Q: What does BLYP give for a Na_{Rb} center in RbKAgP (space group Amm2) (substituted fraction x = 1/8)?
A: The calculated largest gap near E_F is 1.216 eV and the calculated occupied-unoccupied gap is 1.216 eV.

Q: What does DFT (PBEsol) give for the (010) surface of aluminium oxide (space group P2_1/c) (18.0-Å-thick slab)?
A: The ionisation energy is 7.30 eV.

Q: What does r2SCAN meta-GGA give for Lu3ScC3 (space group Cc)?
A: The transverse sound velocity v_t of the polycrystalline aggregate is 2.268 km/s and the Debye characteristic temperature from elastic data is 305.1 K.

Task: estimate the r2SCAN+SOC result for BaSrCaLaTe4 (space group P2/m).
Answer: N(E) within ~0.4 eV of E_F 0.387 states/eV per atom and enthalpy of mixing ΔH_mix from the P2/m end members Ba2CaLaTe4 and Sr2CaLaTe4 5.734 meV atom⁻¹

Q: What does HSE06 hybrid DFT give for the (110) surface of Cs2Pt2NiSe4 (space group Fmmm) (5.7 Å film)?
A: The ionisation energy is 3.98 eV.

Task: estimate the r2SCAN+rVV10 result for MgCu5 (space group C2/m).
Answer: heat of formation 0.00 eV atom⁻¹

Task: estimate the r2SCAN meta-GGA result for Re substituting for Mo in V3W3Mo (space group P-1) (1 in 4).
Answer: cell length a 5.133 angstrom, b 6.704 angstrom, unit-cell parameter c 6.711 angstrom, average distance from the impurity site to the 8 nearest atoms 2.666 angstrom and atomic volume change ΔΩ/Ω_0 -0.272 %

Task: estimate the r2SCAN meta-GGA result for La2Ni2In (space group P4/mbm).
Answer: cell length a 7.627 angstrom, unit-cell parameter c 3.868 angstrom, D_calc 7.528 g/cc, mean NN distance 2.799 angstrom and minimum distance between any two atoms 2.534 angstrom
Experimentally, it has a = 7.645, c = 3.891 Å (tetragonal Mo2FeB2 type, single crystal, powder XRD).